First-principles data

crystal, symmetry, case, expt., theory, calculated electronic band gap [eV]
SrB2S4, I4/m, -, -, PBEsol, 2.59
BaAu, Pnma, +0.75% uniaxial strain along [010], -, LDA, 0.00
Al₂PAs, "R3̄m, rhombohedral", cell parameters taken from Ga₂PAs, -, HSE06, 0.83
Zr3TaIn2C2, P3m1, -, -, r²SCAN, 0.00
L21 AlCo₂Ta, -, -, -, WC, 0.00
Ni₃Te₄, "R3̄m, rhombohedral", 15 GPa, -, HISS, 0.00
Al₂Ni₂PtCu, "Amm2, orthorhombic", uniaxially strained by -0.8% along [001], -, HSE06, 0.00
SrRu2O6, P63/mcm, -, "SrRu2O6 (P-31m): band gap = 0.4 eV (single crystal, 10 K, Ru L3 RIXS)", LDA, 0.00
CsPbI3, P4/mbm, -, -, HSE06, 2.11
yttrium fluoride, "P6₃/mmc, hexagonal", -, -, HSE06, 9.76
Sc₂LuY₃O₉, "P3m1, trigonal", cell parameters taken from La₃LuSc₂O₉, -, r²SCAN, 3.35
Cu₅MgBaP₂, "P4/mmm, tetragonal", cell parameters taken from BaMgNi₅P₂, -, HSE06, 0.00